Calculated properties

Cr₇MoN₈ (space group Cm) by MACE-MPA-0 (machine-learned potential) (remark: without LO-TO splitting) -> ω_max(Γ) 533 cm-1
BAs, 2D slab by PET-OMAD-S+D3(BJ) (machine-learned potential) (remark: without LO-TO splitting) -> ω_max(Γ) 825 cm-1
Ti₂NbCo₈Cu (space group Pmm2) by MACE-MPA-0 (machine-learned potential) (remark: without LO-TO splitting) -> ω_max(Γ) 358 cm-1
NbSe₂, 2D slab, biaxial in-plane strain ε = -0.75% by DFT-LDA (remark: without LO-TO splitting) -> ω_max(Γ) 303 cm-1
rock-salt InN (space group Fm-3m), -1.5% biaxial strain in the (001) plane by RPBE (remark: without LO-TO splitting) -> ω_max(Γ) 284 cm-1; vs observed: InN (F-43m): highest zone-centre phonon = 457 cm⁻¹ (film, Raman scattering)
AgCuAl₂ (space group P4/mmm) by MACE-MPA-0 (machine-learned potential) (remark: without LO-TO splitting) -> ω_max(Γ) 230 cm-1
MgCdSn₂O₆ (space group R3) by GGA-PBE (remark: without LO-TO splitting) -> ω_max(Γ) 589 cm-1
NiSi2 (space group Fm-3m) by GFN1-xTB (tight binding) (remark: without LO-TO splitting) -> ω_max(Γ) 188 cm-1
SnGeSi₆ (space group P4̄2m) by GGA-PBEsol (remark: without LO-TO splitting) -> ω_max(Γ) 463 cm-1
Au2GeP2 (space group Cmcm), on the lattice of Au2PbP2 by MACE-MPA-0 (machine-learned potential) (remark: without LO-TO splitting) -> ω_max(Γ) 444 cm-1
InGaMgO4 (space group R3m), -1.5% biaxial strain in the (0001) plane by GGA-PBEsol (remark: without LO-TO splitting) -> ω_max(Γ) 647 cm-1
tetragonal BaTiO₃ by PET-OMat-S (machine-learned potential) (remark: without LO-TO splitting) -> ω_max(Γ) 576 cm-1; vs observed: highest zone-centre phonon = 515 cm⁻¹ (single crystal, Raman)
Pt₂NCl (space group P4̄m2) by PET-OMAD-S (machine-learned potential) (remark: without LO-TO splitting) -> ω_max(Γ) 744 cm-1
Re2SeMoO12 (space group P4mm) by GGA-PBEsol (remark: without LO-TO splitting) -> ω_max(Γ) 1022 cm-1
WC-type NbN, under biaxial strain of +1.5% in the (112̄0) plane by SevenNet-l3i5 (machine-learned potential) (remark: without LO-TO splitting) -> ω_max(Γ) 513 cm-1
orthorhombic SiS₂ (space group Ibam) by PBE+D3(BJ) (remark: without LO-TO splitting) -> ω_max(Γ) 612 cm-1; vs observed: highest zone-centre phonon = 630 cm⁻¹ (bulk chain structure of edge-sharing tetrahedra, Raman)
rock-salt ScN (space group Fm3̄m) by optB88-vdW (remark: without LO-TO splitting) -> ω_max(Γ) 291 cm-1; vs observed: ScN (Fm-3m): highest zone-centre phonon = 340.7 cm⁻¹ (film, spectroscopic ellipsometry)
KLaZr2O6 (space group Pmm2) by SevenNet-0 (machine-learned potential) (remark: without LO-TO splitting) -> ω_max(Γ) 728 cm-1
Au₃CuSi₄ (space group P2/m) by PET-MAD-S 1.6 (machine-learned potential) (remark: without LO-TO splitting) -> ω_max(Γ) 316 cm-1
GaS (space group P6̄m2) by PBE+D3(BJ) (remark: without LO-TO splitting) -> ω_max(Γ) 359 cm-1; vs observed: GaS (β, P63/mmc): highest zone-centre phonon = 357.6 cm⁻¹ (298 K, A1g mode, Raman)
AgBiCl4, sheet by GGA-PBEsol (remark: without LO-TO splitting) -> ω_max(Γ) 240 cm-1
Al₃AsSb₂ (space group Imm2) by DFT-LDA (remark: without LO-TO splitting) -> ω_max(Γ) 348 cm-1
antifluorite Mg2Sn (space group Fm-3m), +4.5% shear strain between [001] and [110] by PET-OMAD-S (machine-learned potential) (remark: without LO-TO splitting) -> ω_max(Γ) 216 cm-1; vs observed: unstrained Mg2Sn (antifluorite, Fm-3m): highest zone-centre phonon = 221 cm⁻¹ (ceramic, 300 K, Raman spectroscopy)
Ba₂Ti₂O₅S (space group Pmm2) by MACE-MPA-0 (machine-learned potential) (remark: without LO-TO splitting) -> ω_max(Γ) 720 cm-1